Computed values

cubic perovskite cesium calcium fluoride (No. 221) was studied in GGA-PBEsol, where its a equals 4.496 Å, its crystal density equals 4.201 g/cm³ and its mean nearest-neighbour distance equals 2.434 Å. Measurements on it find a = 4.552 Å (perovskite).

NiAg₂Cu₄ (No. 107) (under 8 GPa) was studied in GGA-PBEsol, where its a equals 2.726 Å, its c lattice constant equals 22.88 Å, its crystal density equals 10.32 g/cm³, its mean nearest-neighbour distance equals 2.470 Å, its minimum distance from Ni to its nearest neighbors equals 2.394 Å and its maximum first-shell bond length around nickel equals 2.395 Å.

RuCo₂NiSi₈ (No. 10) was studied in GGA-PBEsol, where its a equals 6.647 Å, its lattice constant b equals 3.801 Å, its c lattice constant equals 6.649 Å, its crystal density equals 5.286 g/cm³, its mean nearest-neighbour distance equals 2.306 Å and its interaxial angle β in the conventional cell equals 110.0 deg.

Within GGA-PBE, orthorhombic TiNiSi (No. 62) (uniaxial strain ε = +3% along [010]) is found to have an a of 6.104 Å, a lattice constant b of 3.773 Å, a c lattice constant of 6.972 Å, a crystal density of 5.570 g/cm³, a mean nearest-neighbour distance of 2.421 Å and a minimum distance from Si to its nearest neighbors of 2.331 Å. Measurements on TiNiSi (Pnma) find a = 6.139 Å (powder, Guinier X-ray diffraction, on the paper's own axes).

Within GGA-PBEsol, NaAuRe₂O₈ (No. 82) (under 1.5 GPa) is found to have an a of 5.315 Å, a c lattice constant of 11.23 Å, a crystal density of 7.538 g/cm³, a mean nearest-neighbour distance of 1.857 Å, a minimum distance from Na to its nearest neighbors of 2.431 Å and a maximum first-shell bond length around sodium of 2.583 Å.

pyrite-type ruthenium disulfide (No. 205) (under 3 GPa) was studied in r²SCAN, where its a equals 5.602 Å, its crystal density equals 6.241 g/cm³, its mean nearest-neighbour distance equals 2.232 Å, its minimum distance from Ru to its nearest neighbors equals 2.348 Å, its maximum first-shell bond length around ruthenium equals 2.348 Å and its change in cell volume equals -1.588 %. Experiment gives RuS2 (pyrite, Pa-3) at ambient pressure a = 5.58 Å and a density of 6.248 g/cm³ (298 K, X-ray diffraction).

W3MoO12 (P4) was studied in GGA-PBEsol, where its a equals 5.239 Å, its c lattice constant equals 7.882 Å, its crystal density equals 6.443 g/cm³, its mean nearest-neighbour distance equals 1.827 Å, its minimum distance from O to its nearest neighbors equals 1.734 Å and its maximum first-shell bond length around oxygen equals 1.904 Å.

Within GGA-PBE, Hf3CoNiSi3 (Amm2) (+0.8% biaxial strain in the (001) plane) is found to have an a of 12.94 Å, a lattice constant b of 3.860 Å, a c lattice constant of 9.845 Å, a crystal density of 9.958 g/cm³, a mean nearest-neighbour distance of 2.462 Å and a minimum distance from Hf to its nearest neighbors of 2.697 Å.

Within GGA-PBEsol, Lu₆ZnSnC₂ (No. 123) is found to have an a of 4.683 Å, a c lattice constant of 9.385 Å, a crystal density of 10.15 g/cm³ and a mean nearest-neighbour distance of 2.529 Å.

Within PBE+U, Sr₂GdMoO₆ (No. 14) is found to have an a of 5.900 Å, a lattice constant b of 6.006 Å, a c lattice constant of 10.10 Å and an interaxial angle β in the conventional cell of 125.4 deg.

tetraindium triselenide (In₄Se₃) (No. 58) was studied in GGA-PBEsol, where its a equals 12.28 Å, its lattice constant b equals 14.86 Å, its c lattice constant equals 4.146 Å, its crystal density equals 6.112 g/cm³, its mean nearest-neighbour distance equals 2.720 Å and its minimum distance from Se to its nearest neighbors equals 2.643 Å. Experiment gives In4Se3 (Pnnm) a = 12.308 Å (single crystal, single-crystal X-ray diffraction, on the paper's own axes).

ordered Ga₀.₅Al₀.₅N (No. 156) was studied in GGA-PBEsol, where its a equals 3.147 Å, its c lattice constant equals 15.28 Å, its crystal density equals 4.740 g/cm³ and its mean nearest-neighbour distance equals 1.911 Å.

Within r²SCAN, NiCu₅ (No. 12) ((001)-plane biaxial strain: -1%) is found to have an a of 4.311 Å, a lattice constant b of 7.479 Å, a c lattice constant of 4.372 Å, a crystal density of 9.372 g/cm³, a mean nearest-neighbour distance of 2.484 Å and a minimum distance from Ni to its nearest neighbors of 2.491 Å.

Within r²SCAN, ordered Sc₀.₆₂₅Al₀.₃₇₅N (No. 166) (under 8 GPa) is found to have an a of 3.045 Å, a c lattice constant of 59.34 Å, a crystal density of 4.368 g/cm³, a mean nearest-neighbour distance of 2.129 Å, a minimum distance from N to its nearest neighbors of 2.079 Å and a maximum first-shell bond length around nitrogen of 2.194 Å.

IrPtGeSi (No. 6) ((001)-plane biaxial strain: +3%) was studied in GGA-PBE, where its a equals 5.707 Å, its lattice constant b equals 3.749 Å, its c lattice constant equals 6.036 Å, its crystal density equals 12.55 g/cm³, its mean nearest-neighbour distance equals 2.448 Å and its minimum distance from Si to its nearest neighbors equals 2.412 Å.

Within GGA-PBE, K₂Mn₂O₃ (No. 14) is found to have an a of 6.083 Å, a lattice constant b of 6.453 Å, a c lattice constant of 6.551 Å, a crystal density of 3.375 g/cm³, a mean nearest-neighbour distance of 2.220 Å and an interaxial angle β in the conventional cell of 115.4 deg.

Within PBE+U, Sr6V5O15 (P1) is found to have an a of 7.106 Å, a lattice constant b of 7.153 Å and a c lattice constant of 7.156 Å.

NaNbSeS (No. 187) was studied in DFT-LDA, where its a equals 3.409 Å, its c lattice constant equals 14.36 Å, its crystal density equals 5.217 g/cm³, its mean nearest-neighbour distance equals 2.585 Å, its minimum distance from Na to its nearest neighbors equals 2.765 Å and its maximum first-shell bond length around sodium equals 2.857 Å.

ordered Si₁.₅Ge₁.₅N₄ (No. 6) ((001)-plane biaxial strain: -0.5%) was studied in GGA-PBE, where its a equals 7.827 Å, its lattice constant b equals 2.999 Å, its c lattice constant equals 7.908 Å, its crystal density equals 4.257 g/cm³, its mean nearest-neighbour distance equals 1.769 Å and its minimum distance from Ge to its nearest neighbors equals 1.819 Å.

Within GGA-PBE, niobium tetratelluride (NbTe₄) (No. 124) is found to have an a of 6.614 Å, a c lattice constant of 6.937 Å, a crystal density of 6.603 g/cm³ and a mean nearest-neighbour distance of 2.903 Å. Experimentally, it has a = 6.503, c = 6.833 Å (X-ray diffraction).

Mn3InC (Pm-3m) (no spin) was studied in GGA-PBEsol, where its a equals 3.840 Å, its crystal density equals 8.556 g/cm³ and its mean nearest-neighbour distance equals 2.079 Å. In experiments on Mn3InC (Pm-3m), a = 3.997 Å (room-temperature powder XRD).

Within GGA-PBE, Pt₅InP (No. 123) ((110)-plane biaxial strain: +1%) is found to have an a of 4.001 Å, a c lattice constant of 7.148 Å, a crystal density of 16.27 g/cm³, a mean nearest-neighbour distance of 2.561 Å, a minimum distance from In to its nearest neighbors of 2.805 Å and a maximum first-shell bond length around indium of 2.927 Å. As measured, unstrained Pt5InP (P4/mmm) has a = 3.95, c = 6.981 Å (powder, Rietveld refinement).

Within GGA-PBEsol, ordered NiGe₀.₂₅Si₀.₇₅ (No. 6) ((001)-plane biaxial strain: -1.2%) is found to have an a of 5.121 Å, a lattice constant b of 3.325 Å, a c lattice constant of 5.664 Å, a crystal density of 6.742 g/cm³, a mean nearest-neighbour distance of 2.273 Å and a minimum distance from Ni to its nearest neighbors of 2.254 Å.

Within DFT-LDA, Hf₃Mo₃C₂N₄ (No. 156) ((112̄0)-plane biaxial strain: +0.75%) is found to have an a of 2.982 Å, a c lattice constant of 17.07 Å, a crystal density of 11.48 g/cm³, a mean nearest-neighbour distance of 2.205 Å, a minimum distance from C to its nearest neighbors of 2.170 Å and a maximum first-shell bond length around carbon of 2.309 Å.